How well do first-principles methods describe CaNi2Si (P63/mmc)?

Lattice constant a. Calculations give 3.963 Å with DFT-r2SCAN and 3.949 Å with DFT-PBEsol. Experiment gives 4.004 Å.

Lattice constant c. Calculations give 9.726 Å with DFT-PBEsol and 9.829 Å with DFT-r2SCAN. Experiment gives 9.886 Å.

Volume. Calculations give 16.75 Å³/atom with r2SCAN-L, 16.83 Å³/atom with SevenNet-l3i5 (machine-learned potential), 16.85 Å³/atom with PET-OMat-S (machine-learned potential), 16.72 Å³/atom with DFT-r2SCAN, 17.09 Å³/atom with DFT-PBE, 15.82 Å³/atom with DFT (LDA), 16.42 Å³/atom with AM05, 16.42 Å³/atom with DFT-PBEsol, 16.53 Å³/atom with r2SCAN+rVV10 and 16.56 Å³/atom with SCAN. In the lab it is 17.16 Å³/atom (diffraction).